Ga2 In1 N3 (C222, orthorhombic); RPBE (remark: doubtful: it includes the strain energy of another functional's geometry); total energy with respect to the I-4m2-ordered phase 1.461 meV per atom
CsCl-type CaCd; PBEsol; formation enthalpy -0.36 eV per atom
O5 Ta1 V1 (P21/m, monoclinic), -1% [100] uniaxial strain; r2SCAN; average volume per atom 12.8 Å^3/atom [expt.: unstrained O5 Ta1 V1 (Pnma): volume = 16.19 Å³/atom (diffraction)]
Ca2 Fe1 O6 Ti1 (P4/mmm, tetragonal); PBEsol; transverse sound velocity vt of the polycrystalline aggregate 4.928 km/s; Debye temperature ΘD from the average sound velocity 737.4 K
InNbS4 (P-6m2), +2.4% biaxial strain in the (0001) plane; PBE+D3(BJ); electronic DOS in a window of about ±0.2 eV centered on the Fermi energy 1.146 states/eV per atom; elastic strain energy 7.933 meV per atom; half-trace of the in-plane stress tensor (compression negative) 1.671 GPa
tetragonal PTO, +2.4% [001] uniaxial strain; GW (G₀W₀@PBE); calculated Eg 3.87 eV
Re1 S2 Se2 W1, two-dimensional (2D) nanosheet; LDA+SOC; electronic DOS in a window of about ±0.2 eV centered on the Fermi energy 0.482 states/eV per atom
Bi2 S3 Sb1 (P-3m1, trigonal), 0.5 GPa; PET-OMat-S (machine-learned potential); average volume per atom 24.4 Å^3/atom